First-principles data

ordered Sn₀.₇₅Si₀.₂₅C (P-43m, cubic), (001)-plane biaxial strain: +2.4%, cell clamped out of plane
functional: GLLB-SC
theoretical minimum direct band gap: 1.925 eV

alpha-quartz silicon(IV) oxide (P3₂21, trigonal), at a pressure of 6 GPa
functional: DFT-PBEsol
ε(0): 5.0
observed: SiO2 (quartz, P3121) at ambient pressure: static permittivity = 4.6 (at 1 kHz)

ScCd₂VO₆ (P4/mmm, tetragonal)
functional: DFT-PBEsol
volume per atom: 11.7 Å³ per atom

La₂PtO₄ (I4/mmm, tetragonal), lattice parameters set to La₂NiO₄ values
functional: DFT-PBE
N(E) within ~0.2 eV of EF: 0.146 states/eV per atom

HfSiC2 (R3m), +1.5% biaxial strain in the (0001) plane
functional: DFT-PBE
wavenumber of the lowest-lying optical phonon at the Brillouin zone centre (negative if imaginary): 137.9 cm-1
ε∞ (isotropic average): 11.57
direction-averaged n(0): 3.402

HfNbO₄ (P-4m2, tetragonal)
functional: MACE-MPA-0 (machine-learned potential)
wavenumber of the lowest-lying optical phonon at the Brillouin zone centre (negative if imaginary): 60.42 cm-1

naquite (iron monosilicide), +1.6% uniaxial deformation along [111], cell otherwise fixed
functional: SevenNet-0 (machine-learned potential)
remark: without LO-TO splitting
highest phonon wavenumber at q = 0 (without LO–TO splitting): 395 cm-1
observed: unstrained FeSi (cubic B20, P213): highest zone-centre phonon = 436 cm⁻¹ (Raman scattering)

NbMo₃S₈ (P-6m2, hexagonal), (0001)-plane biaxial strain: +3%, cell clamped out of plane
functional: GFN1-xTB (tight binding)
remark: doubtful: it relaxed to a cell whose proportions differ from the given one's by over 8%
theoretical band-gap energy: 0.00 eV

InGa₂N₃ (P3m1, trigonal)
functional: DFT (LDA)
volume per atom: 12.3 Å³ per atom

Pb₃Ti₂SnO₉ (Pm, monoclinic)
functional: DFT-PBE
remark: doubtful
reciprocal of the direction-averaged inverse hole effective mass: 0.685 m_e

Si₂CN₄ (Aea2, orthorhombic), under biaxial strain of -1.2% in the (001) plane
functional: DFT-PBEsol
volume per atom: 13.1 Å³ per atom

Au₃Ag₂In₂Sn₂ (Imm2, orthorhombic)
functional: SevenNet-0 (machine-learned potential)
E_f: -0.14 eV/atom

CdZnSiO₄ (Imma, orthorhombic)
functional: DFT-PBEsol
E_f: -1.75 eV/atom

PtNi5 (Pmmm), -3% uniaxial strain along [001]
functional: DFT-PBE
cell length a: 2.602 Å
lattice parameter b: 3.604 Å
unit-cell edge length c: 7.471 Å
theoretical density: 11.58 g cm⁻³
nearest-neighbor distance averaged over all atoms: 2.415 Å
min. Pt–1NN distance: 2.550 Å

PbSrHfTiO6 (F-43m)
functional: WC
electron effective mass: 0.65 m_e

cubic lead hafnium oxide, at a pressure of 8 GPa
functional: DFT-PBEsol
volume per atom: 13.3 Å³ per atom
observed: PbHfO3 (Pbam) at ambient pressure: volume = 14.12 Å³/atom (diffraction)

NaLaSn₂O₆ (Amm2, orthorhombic)
functional: DFT-PBE
volume per atom: 13.9 Å³ per atom

PbF2 (Fm-3m), +2.4% biaxial strain in the (001) plane
functional: GW (G₀W₀@PBE)
theoretical band-gap energy: 6.07 eV
observed: unstrained PbF2 (Fm-3m): band gap = 5.84 eV (298 K, reflectance)

trigermanium tetranitride (I-43d, cubic)
functional: DFT-PBEsol
wavenumber of the lowest-lying optical phonon at the Brillouin zone centre (negative if imaginary): 143.5 cm-1
ε∞ (isotropic average): 5.819

Zn2Ga2C3 (R3m)
functional: revTPSS
N(E) within ~0.2 eV of EF: 0.466 states/eV per atom

Zn₃SSeTe (Cm, monoclinic), -2.4% axial strain in the [010] direction
functional: DFT-PBE
d_max from Zn to its first coordination shell: 2.651 Å
average strain perpendicular to the loading direction: 0.664 %

Hf₈Al₄CN₃ (P-3m1, trigonal)
functional: SevenNet-l3i5 (machine-learned potential)
modulus of rigidity (Hill average): 62.48 GPa
Hill Young's modulus EH: 163.8 GPa
elastic tensor component C11: 214.7 GPa
elastic tensor component C12: 105.4 GPa
elastic tensor component C13: 104.6 GPa
elastic tensor component C33: 242.4 GPa

lithium iodide (P6₃mc, hexagonal), under biaxial strain of -1.5% in the (0001) plane
functional: DFT-PBE
reciprocal of the direction-averaged inverse hole effective mass: 0.931 m_e

CoPd₃ (P4/mmm, tetragonal), at a pressure of 4 GPa
functional: DFT-PBEsol
change in cell volume: -1.945 %